Calculated properties

molybdenum trioxide-II (space group #11); HISS; computed width of the largest electronic gap close to E_F: 3.907 eV; computed HOMO-LUMO energy gap ΔE_HL: 3.907 eV; vs experiment: MoO3 (α, orthorhombic): band gap 3.0 eV (bulk, approximate value)
Ga4PAs3 (space group #6), neutral arsenic-on-phosphorus antisite (As_P) (site 2 of 2), 32-atom supercell; HISS; computed width of the largest electronic gap close to E_F: 2.101 eV; computed HOMO-LUMO energy gap ΔE_HL: 2.101 eV; vs experiment: Ga4PAs3 (alloy, F-43m): band gap 1.72 eV (film, photoluminescence)
rhombohedral beta-CuCNS, cobalt replacing copper (Co_Cu), doped with 25% cobalt; PBEsol (remark: doubtful); computed width of the largest electronic gap close to E_F: 1.102 eV; vs experiment: undoped CuCNS (beta, hexagonal (rhombohedral), R3m): band gap 3.6 eV (powder, UV-visible absorption)
Mg7BeC16 (space group Immm), far pair; HISS; computed width of the largest electronic gap close to E_F: 4.116 eV; computed HOMO-LUMO energy gap ΔE_HL: 4.116 eV
dicalcium aluminate (space group #46); optB88-vdW; computed width of the largest electronic gap close to E_F: 3.837 eV; computed HOMO-LUMO energy gap ΔE_HL: 3.837 eV
cesium octafluororhenate(VII) (space group #129); RS-DDH; computed width of the largest electronic gap close to E_F: 6.385 eV; computed HOMO-LUMO energy gap ΔE_HL: 6.385 eV
chalcopyrite CuAlS2 (space group I-42d), Te substituting for Al, 1 in 8; HSE06 (remark: doubtful: a missing or small moment may come from starting with too little spin, or none); computed width of the largest electronic gap close to E_F: 0.851 eV; computed HOMO-LUMO energy gap ΔE_HL: 0.000 eV; total magnetic moment per cell: 0.000 Bohr magnetons; maximum spin magnetic moment on a single atom: 0.000 Bohr magnetons; vs experiment: undoped CuAlS2 (I-42d): band gap 3.46 eV
scheelite-type BaMoO4 (space group I41/a); DD-RSH-CAM; computed width of the largest electronic gap close to E_F: 7.671 eV; computed HOMO-LUMO energy gap ΔE_HL: 7.671 eV; vs experiment: optical gap 4.47 eV (scheelite, powder, ball-milled 30 min at 850 rpm, crystallite size 27 nm, UV-Vis absorption)
Cd3Zn3SeTe5 (space group #1), indium replacing cadmium (In_Cd) (site 2 of 3), on 1 of 6 sublattice sites; HSE06; computed width of the largest electronic gap close to E_F: 0.998 eV; computed HOMO-LUMO energy gap ΔE_HL: 0.000 eV
Cs2AgVS4 (space group Fddd), Sn substituting for V, 16.7% Sn; HSE12s (remark: doubtful: the k-mesh, or the interpolation on it, may be too coarse); computed width of the largest electronic gap close to E_F: 2.405 eV
delafossite AgInO2 (space group R-3m); AM05; computed width of the largest electronic gap close to E_F: 0.330 eV; computed HOMO-LUMO energy gap ΔE_HL: 0.330 eV; vs experiment: band gap 1.92 eV (α, delafossite)
YSc5N6 (space group #123); HSE06; computed width of the largest electronic gap close to E_F: 0.900 eV; computed HOMO-LUMO energy gap ΔE_HL: 0.900 eV
Ba4Sr2O5N (space group #15), long dopant–dopant distance; B3LYP (remark: doubtful); computed width of the largest electronic gap close to E_F: 2.604 eV
Na2Pd3O4 (space group #71), neutral sodium-site vacancy (V_Na), 36-atom supercell; DD-RSH-CAM (remark: doubtful); computed width of the largest electronic gap close to E_F: 2.200 eV; total magnetic moment per cell: 0.500 Bohr magnetons; maximum spin magnetic moment on a single atom: 0.072 Bohr magnetons
In5GaP5As (space group #8), silicon replacing indium (Si_In) (site 1 of 5), on 1 of 15 sublattice sites; PBEsol; computed width of the largest electronic gap close to E_F: 0.526 eV; computed HOMO-LUMO energy gap ΔE_HL: 0.000 eV
HfZr3S6Se2 (space group Cm), Bi substituting for Se (site 1 of 2), 12.5% Bi; r²SCAN0 (remark: doubtful); computed width of the largest electronic gap close to E_F: 1.142 eV; computed HOMO-LUMO energy gap ΔE_HL: 1.142 eV; total magnetic moment per cell: 1 Bohr magnetons
MgAl2O4 spinel (space group Fd-3m); r²SCAN; computed width of the largest electronic gap close to E_F: 6.195 eV; computed HOMO-LUMO energy gap ΔE_HL: 6.195 eV
K2CaCdSb2 (space group #115); vdW-DF-cx; computed width of the largest electronic gap close to E_F: 0.764 eV; computed HOMO-LUMO energy gap ΔE_HL: 0.764 eV
Cs2PdH2 (space group Pnnm), Au substituting for Pd, 1 in 6; HSE06 (remark: doubtful: the moment doesn't fit the electron count, so bands are partly filled on this k-mesh); computed width of the largest electronic gap close to E_F: 2.020 eV; computed HOMO-LUMO energy gap ΔE_HL: 0.000 eV; total magnetic moment per cell: 0.500 Bohr magnetons; maximum spin magnetic moment on a single atom: 0.018 Bohr magnetons
Tl2HgGeBr6 (space group #146), indium replacing thallium (In_Tl) (site 1 of 2), on 1 of 6 sublattice sites; DD-RSH-CAM; computed width of the largest electronic gap close to E_F: 1.560 eV; computed HOMO-LUMO energy gap ΔE_HL: 1.560 eV
MgSn2O5 (space group Cmc21), Cl substituting for O (site 5 of 5), 10% Cl; PBEsol; computed width of the largest electronic gap close to E_F: 0.970 eV; computed HOMO-LUMO energy gap ΔE_HL: 0.000 eV
CrGe2F6 (space group P-1), neutral F vacancy (site 2 of 3), 36-atom cell; r²SCAN+rVV10; computed width of the largest electronic gap close to E_F: 0.738 eV; computed HOMO-LUMO energy gap ΔE_HL: 0.738 eV
BaTeI (space group C2/m), neutral I vacancy, 30-atom cell; HSE06; computed width of the largest electronic gap close to E_F: 1.262 eV; computed HOMO-LUMO energy gap ΔE_HL: 0.000 eV
m-lanthanum vanadate; B3PW91; computed width of the largest electronic gap close to E_F: 5.418 eV; computed HOMO-LUMO energy gap ΔE_HL: 5.418 eV; vs experiment: optical gap 3.4 eV (roughly, from a Tauc plot that assumes an indirect gap, at room temperature, by diffuse reflectance, on a polycrystal)
In6AlP7 (space group #160); HSE06; computed width of the largest electronic gap close to E_F: 1.618 eV; computed HOMO-LUMO energy gap ΔE_HL: 1.618 eV
tetragonal scheelite bismuth vanadate, tellurium replacing vanadium (Te_V), on 1 of 4 sublattice sites; PBEsol+U; computed width of the largest electronic gap close to E_F: 1.075 eV; computed HOMO-LUMO energy gap ΔE_HL: 0.000 eV
CuAs3O8 (space group #12), mercury replacing copper (Hg_Cu), on 1 of 4 sublattice sites; HSE06 (remark: doubtful: it relaxed to a cell whose proportions differ from the given one's by over 8%); computed width of the largest electronic gap close to E_F: 0.875 eV; computed HOMO-LUMO energy gap ΔE_HL: 0.000 eV
KPbIrH6 (space group #156), neutral lead-site vacancy (V_Pb), 72-atom supercell; PBEsol; computed width of the largest electronic gap close to E_F: 1.362 eV; computed HOMO-LUMO energy gap ΔE_HL: 0.000 eV
RuSbP (space group #31); HSE06; computed width of the largest electronic gap close to E_F: 0.683 eV; computed HOMO-LUMO energy gap ΔE_HL: 0.683 eV
SiS2 (space group P21/c), In substituting for Si, 12.5% In; MS0; computed width of the largest electronic gap close to E_F: 2.943 eV; computed HOMO-LUMO energy gap ΔE_HL: 0.156 eV
Na2MnSiSe4 (space group #81), neutral silicon-site vacancy (V_Si), 32-atom supercell; evGW0@r²SCAN; computed width of the largest electronic gap close to E_F: 1.908 eV
Na2LiRhH6 (space group #225), lead replacing lithium (Pb_Li), on 1 of 4 sublattice sites; GAM (remark: doubtful: the moment doesn't fit the electron count, so bands are partly filled on this k-mesh); computed width of the largest electronic gap close to E_F: 1.121 eV; computed HOMO-LUMO energy gap ΔE_HL: 0.000 eV